First-principles data

FeSbO4 (F222, orthorhombic) by r²SCAN → largest local spin magnetic moment μ_spin 3.840 μ_B
CrCoCl6, isolated sheet by vdW-DF2 → largest local spin magnetic moment μ_spin 2.973 μ_B
MnSbS2Br (C2/m, monoclinic), (010) face, 7.6 Å film by PBEsol → largest local spin magnetic moment μ_spin 4.329 μ_B
Cr2MgO4 (I4_1/amd, tetragonal) by PW91+U → largest local spin magnetic moment μ_spin 2.941 μ_B [experimental value: ordered moment = 1.63 μB (for Cr, neutron powder diffraction)]
InSc4Gd3O12 (P3m1, trigonal) by PBE → largest local spin magnetic moment μ_spin 6.737 μ_B
ScAuO2 (R-3m, rhombohedral), Pb_Sc, 1 in 7 by PBE → largest local spin magnetic moment μ_spin 0.070 μ_B
TiNi2O4 (Fd-3m, cubic) by PBE → largest local spin magnetic moment μ_spin 1.539 μ_B
CrNaSe2 (R-3m, rhombohedral), (11-20) face, 7.6 Å film by PBE → largest local spin magnetic moment μ_spin 3.062 μ_B
SnMn3 (P6_3/mmc, hexagonal) by PBE → largest local spin magnetic moment μ_spin 1.676 μ_B [experimental value: ordered moment = 3 μB (for Mn, by neutron diffraction)]
AlCo3Fe2 (P4/mmm, tetragonal), (110) face, 4.0 Å film by PBE → largest local spin magnetic moment μ_spin 2.775 μ_B
CrTiO4 (Pmn2_1, orthorhombic), (100) face, 7.3 Å film by r²SCAN → largest local spin magnetic moment μ_spin 2.154 μ_B
MnAl2O4 spinel (Fd-3m) by r²SCAN → largest local spin magnetic moment μ_spin 3.944 μ_B [experimental value: ordered moment = 3.7 μB (spinel, for Mn, neutron diffraction)]
SiO2 (C2, monoclinic), N_O (site 5 of 5), 12.5% N by r²SCAN (remark: doubtful) → largest local spin magnetic moment μ_spin 0.589 μ_B
Ni20B6Sn3 (Fm-3m, cubic) by PBEsol (remark: doubtful: the moment doesn't fit the electron count, so bands are partly filled on this k-mesh) → largest local spin magnetic moment μ_spin 0.047 μ_B
CrVCl6, isolated sheet by r²SCAN → largest local spin magnetic moment μ_spin 2.927 μ_B
AlGa5P6 (P3m1, trigonal), V_Ga[0] (site 1 of 5), 48-atom cell by PBEsol → largest local spin magnetic moment μ_spin 0.181 μ_B
Ga3InO6 (R3, rhombohedral), V_Ga[0] (site 2 of 3), 40-atom cell by PBEsol → largest local spin magnetic moment μ_spin 0.321 μ_B
AgP2VSe6 (C2, monoclinic), isolated sheet, 2 layers by LDA → largest local spin magnetic moment μ_spin 2.254 μ_B
CoSO4 (Cmcm, orthorhombic) by PBE → largest local spin magnetic moment μ_spin 2.488 μ_B [experimental value: ordered moment = 3.3 μB (α, for Co, 4.2 K)]
monoclinic SrC2, V_C[0], 24-atom cell by r²SCAN (remark: doubtful) → largest local spin magnetic moment μ_spin 0.773 μ_B
CoFe (R-3m), (10-10) surface, 5.0 Å film by PBEsol → largest local spin magnetic moment μ_spin 2.827 μ_B
AlGaB4N6 (P3m1, trigonal), V_N[0] (site 3 of 6), 48-atom cell by PBE → largest local spin magnetic moment μ_spin 0.111 μ_B
WNiO4 (P2/c, monoclinic), (001) face, 9.9 Å film by PBE → largest local spin magnetic moment μ_spin 1.556 μ_B
L12 FePt3 (Pm-3m, cubic) by LDA → largest local spin magnetic moment μ_spin 3.064 μ_B [experimental value: ordered moment = 3.3 μB (for Fe)]
Al2Ga3InP6 (R3, rhombohedral), Ga_P[0] (site 3 of 4), 24-atom cell by PBEsol+D3 → largest local spin magnetic moment μ_spin 0.000 μ_B
KRb3Ni2O4 (Amm2) by mBJ → largest local spin magnetic moment μ_spin 1.466 μ_B
VLiF3 (R3c, rhombohedral) by PBEsol → largest local spin magnetic moment μ_spin 2.679 μ_B
TiInF4 (P-43m, cubic), Pb_In, 1 in 4 by PBEsol (remark: doubtful) → largest local spin magnetic moment μ_spin 0.730 μ_B
Si2GeN4 (P2_1/m, monoclinic), V_Ge[0], 28-atom cell by r²SCAN (remark: doubtful) → largest local spin magnetic moment μ_spin 0.641 μ_B
GeSi5N8 (Pm, monoclinic), In_Si (site 4 of 5), 1 in 10 by mBJ → largest local spin magnetic moment μ_spin 0.381 μ_B
FeCeSi (P4/nmm, tetragonal) by PBEsol → largest local spin magnetic moment μ_spin 0.116 μ_B
GeCrTe3 (R-3, rhombohedral), isolated sheet, 2 layers by WC → largest local spin magnetic moment μ_spin 3.154 μ_B